First-principles data

MACE-MPA-0 (machine-learned potential) predicts that Li2GaAlSe2S2 (C2) (remark: without LO-TO splitting) has a highest Γ-point phonon frequency of 404 cm⁻¹. r²SCAN predicts that delafossite CuAlO2 (R-3m) (+0.5% biaxial strain in the (10-10) plane) has an a-axis length of 2.841 Å, a unit-cell parameter c of 17.06 Å, a crystal density of 5.100 g/cm³, a mean nearest-neighbour (NN) spacing of 1.882 Å, a minimum first-shell coordination distance d_min of O of 1.876 Å and a maximum distance from O to its first-shell neighbors of 1.910 Å. When unstrained CuAlO2 (delafossite, R-3m) is measured, a = 2.858, c = 16.958 Å and the density is 5.06 g/cm³. TASK gives Cs2Rb2KNa3S4 (Fmm2) (remark: doubtful) a hole conductivity effective mass (directional harmonic mean) of 2.370 m_e. PBEsol predicts that Al3PAsSb (C2221) has a lowest optical phonon frequency at Γ (imaginary shown as negative) of 71.23 cm⁻¹. r²SCAN+rVV10 predicts that ordered Cd0.75Hg0.25Se (R3m) has a computed minimum vertical band gap of 0.407 eV. PBEsol predicts that AuPtCuMn (Pmmm) has a compression modulus of 184 GPa. optPBE-vdW predicts that Ta2V2CN (Pm) has an average DOS within approximately ±0.2 eV of the Fermi level of 0.539 states/eV per atom, a Drude ħω_p (rms average over x, y and z) of 4.230 eV and an orientationally averaged ρλ figure of merit of 11.48 10⁻¹⁶ Ω m². HSE12 gives Al2Ga2SrBa (P4mm) a computed VBM–CBM gap of 0.0 eV. r²SCAN predicts that chalcopyrite cadmium silicon arsenide (I-42d) has a crystal density of 5.033 g/cm³, a mean nearest-neighbour (NN) spacing of 2.436 Å, an a-axis length of 5.918 Å, a unit-cell parameter c of 10.94 Å and a mean Si-site bond distance (CN = 4) of 2.366 Å. In experiments on CdSiAs2 (I-42d), the density is 5.117 g/cm³ (chalcopyrite, X-ray) and a = 5.884, c = 10.882 Å (chalcopyrite, 298 K). LDA gives PbInTe (R-3m) (at the lattice parameters of InGeTe) an average DOS within approximately ±0.2 eV of the Fermi level of 0.197 states/eV per atom. PBEsol predicts that MnP-type palladium monosilicide (Pnma) ((100) in-plane biaxial strain of -2.4%) has an average DOS within approximately ±0.2 eV of the Fermi level of 0.271 states/eV per atom and a mean in-plane stress (negative in compression) of -5.639 GPa. WC gives β-cristobalite-type germanium dioxide (I-42d) ((001) in-plane biaxial strain of +1%) a V/N of 16 Å3/atom. Experiment gives unstrained GeO2 (P42/mnm) a volume of 9.21 Å³/atom (diffraction). PBEsol gives Al2CdSeTe3 (P1) (+3% [010] uniaxial strain) a strain energy of 2.501 meV atom⁻¹ and a uniaxial tensile stress (negative in compression) of 0.905 GPa. HSE06 gives PtCu2 (Fm-3m) (on the lattice of PtAl2) a lowest optical phonon frequency at Γ (imaginary shown as negative) of 146.1 cm⁻¹. PET-OMat-S (machine-learned potential) predicts that ZrHf3CN3 (Pm-3m) (remark: without LO-TO splitting) has a highest Γ-point phonon frequency of 561 cm⁻¹. PBEsol predicts that CdMgSi2As4 (I-4) has a V/N of 24 Å3/atom. GLLB-SC gives Al2Mg2S2Se3 (P-3m1) (under uniaxial strain of -4.5% in the [1-100] direction, other dimensions fixed) a computed VBM–CBM gap of 2.5 eV. rev-vdW-DF2 predicts that niobium monosulfide (P-6m2) ((10-10) in-plane biaxial strain of +1%) (remark: without LO-TO splitting) has a highest Γ-point phonon frequency of 352 cm⁻¹. PBEsol gives Mo2W8NbTa (Cm) (remark: doubtful: it relaxed to a cell whose proportions differ from the given one's by over 8%) an average DOS within approximately ±0.4 eV of the Fermi level of 0.441 states/eV per atom, a Hill shear modulus of 135.7 GPa, an E_Hill of 352.7 GPa, a largest normal-mode wavenumber at the simulation cell's Brillouin-zone center of 263.8 cm⁻¹, an alloy formation enthalpy from the Amm2 parent compounds NbW4Mo and TaW4Mo of -0.078 meV atom⁻¹ and a VRH Poisson's ratio of 0.300. r²SCAN predicts that Ga2Cu2ScCa (P-3m1) has a formation energy of -0.5 eV atom⁻¹. HSE06+D3(BJ) gives ordered W0.25Mo0.75Se2 (P-6m2) a computed VBM–CBM gap of 1.1 eV. AM05 gives CuMnIr2Mg8 (P422) (remark: not the ground state) a magnetic moment per atom of 0.4 μB/atom. PBEsol predicts that SrSi2 (P-3m1) has an average DOS within approximately ±0.4 eV of the Fermi level of 0.258 states/eV per atom, a Hill shear modulus of 37.11 GPa, an E_Hill of 92.05 GPa, a second-order elastic constant C11 of 137.0 GPa, a second-order elastic constant C12 of 49.91 GPa and a second-order elastic constant C13 of 32.10 GPa. r²SCAN predicts that ZrHf3C2N2 (Cmmm) has a V/N of 12 Å3/atom. PBEsol gives RuIrLa4Ca4 (I4/mmm) ((001) in-plane biaxial strain of +0.5%) a V/N of 35 Å3/atom. r²SCAN predicts that Mg2SeTe (P3m1) has an a-axis length of 4.391 Å, a unit-cell parameter c of 7.136 Å, a crystal density of 3.556 g/cm³, a mean nearest-neighbour (NN) spacing of 2.631 Å and a minimum Mg–neighbor distance d_min of 2.573 Å. PBEsol predicts that Pt5Ta (Cmmm) (remark: without LO-TO splitting) has a highest Γ-point phonon frequency of 182 cm⁻¹. PBEsol gives HgZn2CdSeTe3 (Cm) (remark: doubtful: the gap is so narrow that the bands may be inverted) a hole conductivity effective mass (directional harmonic mean) of 0.077 m_e. PBEsol predicts that Pd2LiCd5 (Cmmm) has a lowest optical phonon frequency at Γ (imaginary shown as negative) of 33.94 cm⁻¹. r²SCAN+rVV10 gives Zr2CrMn2Fe (C2/m) (remark: doubtful) a formation energy of -0.1 eV atom⁻¹. HSE06 predicts that In7N3As3Sb (Imm2) has a V/N of 23 Å3/atom. LDA predicts that SnP (Cm) has an average DOS within approximately ±0.4 eV of the Fermi level of 0.112 states/eV per atom.